Computed values

Calculations on In5AlP6 (space group P3m1) with PBEsol (remark: doubtful) yield a mean high-frequency relative permittivity of 10.31, a lattice thermal conductivity at room temperature, averaged over x, y and z of 31.64 W/(m K), a κ_lat ⊥ c at room temperature of 35.70 W/(m K), a c-axis phonon thermal conductivity κ_ph at room temperature of 23.53 W/(m K), an average lattice thermal conductivity of the isotopically pure crystal at room temperature of 31.79 W/(m K) and a n_avg (long-wavelength limit, mean over directions) of 3.211. With r2SCAN, we obtain for cubic Ca6HfSe2S6 (space group #225) a mean high-frequency relative permittivity of 4.740, a n_avg (long-wavelength limit, mean over directions) of 2.177 and a n_e − n_o of 0.000. With r2SCAN, we obtain for monoclinic Ca2ZnH3O3F3 (space group #8) a mean high-frequency relative permittivity of 2.302 and a n_avg (long-wavelength limit, mean over directions) of 1.517. With r²SCAN+D3(BJ)-ATM, we obtain for Al4NP2As (space group Pmm2) (+1% uniaxial strain along [001], other dimensions held) (remark: doubtful) a mean high-frequency relative permittivity of 7.701 and a n_avg (long-wavelength limit, mean over directions) of 2.775. Calculations on rhombohedral InAl4PAs4 (space group #160) (+1.5% uniaxial strain along [0001], other dimensions held) with PBEsol (remark: doubtful) yield a mean high-frequency relative permittivity of 10.17 and a n_avg (long-wavelength limit, mean over directions) of 3.189. Calculations on monoclinic BaCa2I5Br (space group #8) with r²SCAN+D4 yield a mean high-frequency relative permittivity of 3.297 and a n_avg (long-wavelength limit, mean over directions) of 1.816. With r²SCAN+D3(BJ), we obtain for rhombohedral ZnCdSn2O6 (space group #146) a mean high-frequency relative permittivity of 4.417 and a n_avg (long-wavelength limit, mean over directions) of 2.102. With r2SCAN, we obtain for trigonal B2Al4P3As3 (space group #156) (remark: doubtful) a mean high-frequency relative permittivity of 8.878 and a n_avg (long-wavelength limit, mean over directions) of 2.980. With PBEsol, we obtain for CsPbBr3 (space group I4/mcm) (-0.8% biaxial strain in the (110) plane) a mean high-frequency relative permittivity of 4.704 and a n_avg (long-wavelength limit, mean over directions) of 2.169. With PBEsol, we obtain for triclinic ordered Ga2Te1.5Se1.5 (space group #1) (remark: doubtful) a mean high-frequency relative permittivity of 9.852 and a n_avg (long-wavelength limit, mean over directions) of 3.139. Calculations on In2Ga4AlP7 (space group Imm2) (-1% uniaxial strain along [100]) with PBEsol (remark: doubtful) yield a mean high-frequency relative permittivity of 10.48 and a n_avg (long-wavelength limit, mean over directions) of 3.237. Calculations on tetragonal TiGeO4 (space group #119) (-3.6% biaxial strain in the (110) plane) with r²SCAN+D3(BJ) yield a mean high-frequency relative permittivity of 4.846 and a n_avg (long-wavelength limit, mean over directions) of 2.201. With PBEsol, we obtain for Cd2Mg2SeTe3 (space group P3m1) (+1.5% shear strain between [1-100] and [11-20]) (remark: doubtful) a mean high-frequency relative permittivity of 6.764 and a n_avg (long-wavelength limit, mean over directions) of 2.601. With LDA, we obtain for orthorhombic strontium dioxide (space group #63) (+0.75% uniaxial strain along [001]) a mean high-frequency relative permittivity of 2.880 and a n_avg (long-wavelength limit, mean over directions) of 1.697. With SOGGA11, we obtain for monoclinic Li2PdO3 (space group #12) a mean high-frequency relative permittivity of 6.334 and a n_avg (long-wavelength limit, mean over directions) of 2.517. With r2SCAN, we obtain for monoclinic Mg2Hg2ZnS5 (space group #8) a mean high-frequency relative permittivity of 5.606 and a n_avg (long-wavelength limit, mean over directions) of 2.368. With r2SCAN, we obtain for trigonal TiP2O6F2 (space group #147) a mean high-frequency relative permittivity of 3.008, a n_avg (long-wavelength limit, mean over directions) of 1.734 and a n_e − n_o of -0.239. Calculations on monoclinic BaMg2SbBi (space group #8) with r²SCAN+D3(BJ) yield a mean high-frequency relative permittivity of 9.572 and a n_avg (long-wavelength limit, mean over directions) of 3.094. With HLE16, we obtain for trigonal SrNiSO6 (space group #149) (remark: doubtful) a mean high-frequency relative permittivity of 6.546 and a n_avg (long-wavelength limit, mean over directions) of 2.558. With PBEsol, we obtain for BaSrSnS4 (space group Ama2) a mean high-frequency relative permittivity of 5.424 and a n_avg (long-wavelength limit, mean over directions) of 2.329. Calculations on zinc telluride (+0.8% uniaxial strain along [111]) with PBEsol (remark: doubtful) yield a mean high-frequency relative permittivity of 9.134 and a n_avg (long-wavelength limit, mean over directions) of 3.022. When unstrained ZnTe (F-43m) is measured, the electronic permittivity is 7.28 and the refractive index is 2.76 (at 1240 nm, 298 K). Calculations on orthorhombic CsKLi2Cl4 (space group #65) with r2SCAN yield a mean high-frequency relative permittivity of 2.411 and a n_avg (long-wavelength limit, mean over directions) of 1.553. With r2SCAN, we obtain for orthorhombic SrCaMgP2 (space group #36) a mean high-frequency relative permittivity of 7.049 and a n_avg (long-wavelength limit, mean over directions) of 2.655. With LDA, we obtain for SrMgAsBr (space group P4/nmm) (on the lattice of BaMgAsBr) (remark: doubtful) a mean high-frequency relative permittivity of 7.844 and a n_avg (long-wavelength limit, mean over directions) of 2.801. Calculations on rhombohedral MgSnBr6 (space group #148) (-3% biaxial strain in the (0001) plane) with PBEsol (remark: doubtful) yield a mean high-frequency relative permittivity of 5.479 and a n_avg (long-wavelength limit, mean over directions) of 2.341. With PBEsol, we obtain for monoclinic NbVMoO8 (space group #8) a mean high-frequency relative permittivity of 6.138 and a n_avg (long-wavelength limit, mean over directions) of 2.477. Calculations on LiTaNb2O8 (space group Cm) with PBEsol yield a mean high-frequency relative permittivity of 4.839 and a n_avg (long-wavelength limit, mean over directions) of 2.200. Calculations on K2TaNbO6 (space group Imm2) (+2% biaxial strain in the (010) plane, other dimensions held) with N12 yield a mean high-frequency relative permittivity of 4.899 and a n_avg (long-wavelength limit, mean over directions) of 2.213. Measurements on KTa0.5Nb0.5O3 (alloy) find a refractive index of 2.275 (film, at 488 nm). With r2SCAN, we obtain for Cs3AgAuI (space group I4/mmm) a mean high-frequency relative permittivity of 4.765 and a n_avg (long-wavelength limit, mean over directions) of 2.183. Calculations on HfZrO4 (space group Pc) with PBEsol yield a mean high-frequency relative permittivity of 5.329 and a n_avg (long-wavelength limit, mean over directions) of 2.308. With r2SCAN, we obtain for cubic strontium titanium trioxide (space group #221) a mean high-frequency relative permittivity of 5.638, a n_avg (long-wavelength limit, mean over directions) of 2.375 and a n_e − n_o of 0.000. As measured, it has an electronic permittivity of 6.1 (refractive index squared) and a refractive index of 2.41 (cubic, 298 K). As measured, SrTiO3 (phase not stated) has a size of the birefringence of 0.0024 (single crystal, fully 18O-substituted, approximate low-temperature maximum, under 1.40 kV/cm along [110], rotating analyzer). With r2SCAN, we obtain for Cd4Zn2STe5 (space group P3m1) (remark: doubtful) a mean high-frequency relative permittivity of 7.545 and a n_avg (long-wavelength limit, mean over directions) of 2.747.